Task: estimate the r2SCAN+rVV10 result for rocksalt yttrium monoarsenide (treated as non-magnetic).
Answer: V/N 24 Å^3/atom
Experiment gives YAs (Fm-3m) a volume of 24.21 Å³/atom (diffraction).

Q: What does r²SCAN give for Mg2SbN3 in C2/m (no spin)?
A: The formation energy from the elements is -0.5 eV per atom.

Q: What does LDA give for the (211) surface of PrSn3 in Pm-3m?
A: The specific surface energy is 0.7 J/m^2.

Task: estimate the r²SCAN result for the (100) face of ReCd11As24 (rhenium cadmium arsenide) in C222, #21.
Answer: specific surface energy 0.5 J/m^2

Q: What does r2SCAN+rVV10 give for 6H-RbMgCl3 in P63/mmc?
A: The energy of the self-trapped hole level above the valence band maximum is 2.80 eV and the self-trapping energy of the hole polaron is 0.89 eV.

Task: estimate the r²SCAN result for Pd48GaP15 (palladium gallium phosphide) in Cm, #8.
Answer: formation energy from the elements -0.5 eV per atom

Task: estimate the r²SCAN result for PbBi3O7 (lead bismuth oxide) in C2221, #20.
Answer: formation energy from the elements -1.1 eV per atom

Task: estimate the r²SCAN result for DyMn2Si2 (dysprosium manganese silicide) in I4/mmm, #139.
Answer: formation energy from the elements -0.6 eV per atom

Q: What does r²SCAN give for SrCu2Sb2 (strontium copper antimonide) in C2/m, #12?
A: The ρ_calc is 6.71 g/cm³, the decomposition energy (negative if stable) is -3 meV/atom, the E_coh is 3.44 eV per atom and the D(EF) is 0.21 per eV per atom.

Task: estimate the r²SCAN result for ZrMn6Si6 (zirconium manganese silicide) in P6/mmm, #191.
Answer: lowest E_f (antisite pair) 2.23 eV

Q: What does HSE give for OsAl3 in P42/mnm?
A: The theoretical Eg (direct) is 1.43 eV.

Q: What does r2SCAN+rVV10 give for CuCsTeS3 (100) in P213, #198 (remark: about 0.4 eV less on a face of like energy)?
A: The EA (semi-local DFT) is 3.45 eV and the semi-local DFT ionization potential (IP) is 5.45 eV.